{"compound": "monoclinic Li2GeO3", "space_group": "Cc", "method": "r2SCAN", "E_form [eV atom⁻¹]": -2.10}
{"compound": "W2MoS5Te", "space_group": "P3m1", "method": "r²SCAN+D3(BJ)", "E_form [eV atom⁻¹]": -0.81}
{"compound": "CsCl-type RhAl", "method": "r2SCAN", "E_form [eV atom⁻¹]": -1.18, "lab value": "formation enthalpy = -1.102 eV/atom (powder, direct synthesis calorimetry)"}
{"compound": "HgSb2S4", "space_group": "C2/m", "method": "r2SCAN", "E_form [eV atom⁻¹]": -0.31}
{"compound": "orthorhombic In4GaAsBi4", "space_group": "Imm2", "method": "r²SCAN+D3(BJ)", "remark": "doubtful: it includes the strain energy of another functional's geometry", "E_form [eV atom⁻¹]": -0.07}
{"compound": "monoclinic SrZnAs", "space_group": "C2/m", "method": "r2SCAN", "E_form [eV atom⁻¹]": -0.91}
{"compound": "Cd3ZnTeS3", "space_group": "Pmm2", "method": "r2SCAN", "E_form [eV atom⁻¹]": -0.76}
{"compound": "rhombohedral LaNi2Si", "space_group": "R-3m", "method": "HSE06", "remark": "doubtful: it includes the strain energy of another functional's geometry", "E_form [eV atom⁻¹]": -0.67}
{"compound": "hexagonal LuCuSi", "space_group": "P6_3mc", "method": "PET-MAD-S 1.6 (machine-learned potential)", "remark": "doubtful", "E_form [eV atom⁻¹]": -0.69}
{"compound": "tetragonal Pt2PdAl", "space_group": "P4/mbm", "method": "PBEsol", "E_form [eV atom⁻¹]": -0.68}
{"compound": "orthorhombic Li5NBr2", "space_group": "Immm", "method": "HSE06", "remark": "doubtful: it includes the strain energy of another functional's geometry", "E_form [eV atom⁻¹]": -1.09}
{"compound": "HfIr2In", "space_group": "I4/mmm", "method": "HSE06", "E_form [eV atom⁻¹]": -0.84}
{"compound": "trigonal WTiSiC3", "space_group": "P3m1", "method": "PBEsol", "E_form [eV atom⁻¹]": 0.14}
{"compound": "tetragonal Cs2SrMgI2Br4", "space_group": "I4/mmm", "method": "r2SCAN", "E_form [eV atom⁻¹]": -2.06}
{"compound": "SbGa3N3As", "space_group": "P3m1", "method": "PBEsol", "E_form [eV atom⁻¹]": 0.03}
{"compound": "monoclinic Be4SO3", "space_group": "Cm", "method": "PBEsol", "E_form [eV atom⁻¹]": -2.13}
{"compound": "rhombohedral KIrS2", "space_group": "R-3m", "method": "optB88-vdW", "E_form [eV atom⁻¹]": -0.69}
{"compound": "tetragonal Co4NiPd3Si4", "space_group": "I-42m", "method": "PBEsol", "E_form [eV atom⁻¹]": -0.29}
{"compound": "V3C4", "space_group": "Immm", "method": "r2SCAN", "remark": "doubtful: the cell's symmetry or starting geometry may have kept it from a lower structure", "E_form [eV atom⁻¹]": 0.33}
{"compound": "monoclinic PdB2O4", "space_group": "C2/c", "method": "r2SCAN", "E_form [eV atom⁻¹]": -1.82}
{"compound": "monoclinic ordered GaTe0.5Se0.5", "space_group": "Pm", "method": "rVV10", "E_form [eV atom⁻¹]": -0.43}
{"compound": "cubic NbVW2", "space_group": "F-43m", "method": "PET-OMAD-S (machine-learned potential)", "E_form [eV atom⁻¹]": -0.05}
{"compound": "monoclinic CaMn2As2", "space_group": "P2_1/m", "method": "MS0", "remark": "doubtful: it includes the strain energy of another functional's geometry", "E_form [eV atom⁻¹]": -0.49}
{"compound": "tetragonal MnFe2Pt3", "space_group": "P4/mmm", "method": "r2SCAN", "remark": "not the ground state", "E_form [eV atom⁻¹]": -0.35}